{"formula": "Ir–AlP–GaP(110) heterostructure with 2 atomic planes of AlP", "xc": "PBEsol", "log10 of the density of mid-gap states [per eV and cm²]": 13.39, "work of separation [J/m²]": 2.29, "pinning slope S": 0.14}
{"formula": "NaHf4P5", "sg": "R-3m", "case": "(0001) surface", "xc": "r2SCAN", "work function [eV]": 1.65}
{"formula": "type-B CoSi2/Si interface with 3/3 ML Ge in plane 1 and a doping concentration of 3 × 10²⁰ cm⁻³", "xc": "PBEsol", "work of separation [J/m²]": 2.69}
{"formula": "AlN: AlN with 1 O and 2 Si added, and 2 Al removed, in charge state −2, structure d96a2b", "xc": "Our DFT code (PBEsol)", "energy from the start [eV]": -0.76}
{"formula": "Pd4As3Se5", "sg": "R3", "xc": "r2SCAN", "density [g/cm³]": 7.40, "energy above competing phases [meV/atom]": 15, "cohesive energy [eV/atom]": 3.49, "states at Fermi level [per eV per atom]": 0.44}
{"formula": "NV⁻ in 3C-SiC at (−0.9, +1.7, 0)% strain", "xc": "VASP (HSE06)", "zero-field splitting D [MHz]": 1857, "rhombic splitting E [MHz]": 43.0}
{"formula": "fluorite-type copper dialuminide", "xc": "r2SCAN", "volume [Å³ per atom]": 15.7, "measured": "CuAl2 (I4/mcm): volume 14.96 Å³/atom (diffraction)"}
{"formula": "cubic SrPtP", "sg": "P2_13", "xc": "r2SCAN", "formation energy [eV per atom]": -1.26}
{"formula": "orthorhombic titanium dioxide", "sg": "Pmmn", "xc": "HSE06+D3", "volume [Å³ per atom]": 10.7, "measured": "TiO2 (P42/mnm): volume 10.41 Å³/atom (diffraction)"}
{"formula": "KPb4LaF12", "sg": "Cmmm", "xc": "r2SCAN", "formation energy [eV per atom]": -3.04}
{"formula": "hexagonal ScTaN2", "sg": "P6_3/mmc", "xc": "r2SCAN", "shear modulus [GPa]": 211, "Young's modulus [GPa]": 511}
{"formula": "MgAlCH", "sg": "P3m1", "case": "face: (0 0 1)", "xc": "r2SCAN", "mean surface energy of the equilibrium shape [J/m²]": 1.32, "flatness of the equilibrium shape": 1.42, "elongation of the equilibrium shape": 1, "sphericity of the equilibrium shape": 0.91, "formation energy of a 5 nm particle [eV per atom]": -0.016}